Simulation summary

With r2SCAN, we obtain for Zr3NbAg2 (P4/mmm) (lattice fixed to that of Zr3NbPd2) a density of states within about 0.2 eV of the Fermi energy of 1.064 states/eV per atom, a Drude plasma energy ħω_p averaged over directions of 4.031 eV, an ab-plane unscreened plasma frequency of 4.311 eV, a ħω_p,c of 3.405 eV, a ρ × λ (directional average) of 11.33 10⁻¹⁶ Ω m² and an in-plane ρλ product of 9.893 10⁻¹⁶ Ω m².
Calculations on Ba2SnF6 (Immm) with PBEsol yield a v_t (polycrystal) of 2.129 km s⁻¹ and a θ_D^el of 270.6 K.
With HISS, we obtain for MnPtF6 (R-3) (+3% uniaxial strain along [11-20]) a mean atomic volume of 14.7 Å³/atom. Measurements on unstrained MnPtF6 (R-3) find a volume of 13.30 Å³/atom (diffraction).
With PBEsol, we obtain for Sr2Zn2GeSn (P-6m2) a lowest ω_opt(Γ) (< 0 if imaginary) of 51.93 1/cm.
Calculations on Sc4InN5 (Immm) with PBEsol yield a crystal density of 5.276 g/cm^3, a mean NN distance of 2.223 Å, a length of lattice vector a of 3.198 Å, a b-axis length of 4.512 Å, a lattice parameter c of 15.91 Å and a mean bond length between the In site and its 6 nearest neighbours of 2.299 Å.
With WC, we obtain for Pt7Te (Fm-3m) a density of states within about 0.2 eV of the Fermi energy of 1.368 states/eV per atom.
With r2SCAN, we obtain for PtCoO2 delafossite a single-crystal elastic constant C33 of 706.5 GPa, a single-crystal elastic constant C44 of 85.42 GPa, a polycrystalline Poisson's ratio ν (Hill average) of 0.310, a v_L (polycrystal) of 6.024 km s⁻¹, a v_t (polycrystal) of 3.163 km s⁻¹ and a θ_D^el of 484.5 K.
Calculations on LiNbO3-type ZnSnO3 (R3c) (+1.5% uniaxial strain along [0001]) with PBEsol (remark: doubtful) yield a total (electronic + ionic) dielectric constant of 16.8.
With HSE06, we obtain for CdZn3Se4 (P-4m2) (+0.75% biaxial strain in the (110) plane) a calculated band gap E_g of 1.95 eV. In the lab, CdZn3Se4 (alloy, F-43m) shows a band gap of 2.46 eV (film, 15 K, photoluminescence).
Calculations on Cs2CdO2 (I4/mmm) with mBEEF yield a ΔE_f of -1.25 eV/atom.
Calculations on CuAgSi2N2O2 (Pm) with HSE06 yield a calculated smallest direct gap of 2.506 eV and a reciprocal of the direction-averaged inverse hole effective mass of 0.642 m0.
With PBEsol, we obtain for CoCuGa2 (I-4m2) a density of states within about 0.2 eV of the Fermi energy of 0.369 states/eV per atom and an average v_F of 4.953 10⁵ m/s.